r2SCAN+rVV10 run on VSi2O2N2 (P-3m1) finished: volume = 10.1 Å3/atom
DFT (PBE) run on YTiGe (P4/nmm) finished: volume = 21.1 Å3/atom [expt.: volume = 20.85 Å³/atom (diffraction)]
r2SCAN+rVV10 run on Tl5S2Br (I4/mcm) finished: volume = 28.6 Å3/atom
DFT (r2SCAN) run on Ti2VB6 (P6/mmm) finished: volume = 8.2 Å3/atom